hexagonal TiFeB (titanium iron boride) in P-62m, No. 189 by r2SCAN meta-GGA -> mean atomic volume 10.1 Å³/atom
hexagonal K2ThCl6 (potassium thorium chloride) in P-62m, No. 189 by DFT (PBEsol) -> mean atomic volume 25.9 Å³/atom
monoclinic Ba3TeO6 in Cc, No. 9 by r2SCAN meta-GGA -> mass density 6.35 g cm⁻³, energy above the convex hull of competing phases -140 meV/atom, cohesive energy (E_coh) 5.04 eV/atom
epsilon-Bi2O3 by r2SCAN meta-GGA -> enthalpy of formation -1.28 eV/atom [observed: Bi2O3 (P21/c): formation enthalpy -578 kJ/mol (298 K)]
Li2HgSiSe4 in P-42m by r2SCAN+rVV10 -> total magnetic moment per atom 0.00 Bohr magnetons per atom
tetragonal RuBeGe (ruthenium beryllium germanide) in I4mm, No. 107 by r2SCAN meta-GGA -> enthalpy of formation -0.33 eV/atom
monoclinic GeSe in C2/m, No. 12 by r2SCAN+rVV10 -> mean atomic volume 26.3 Å³/atom [observed: GeSe (Pnma): volume 22.57 Å³/atom (diffraction)]
orthorhombic ordered W0.5Mo0.5OS in Pmc2_1, No. 26 by r2SCAN+rVV10 -> enthalpy of formation -1.43 eV/atom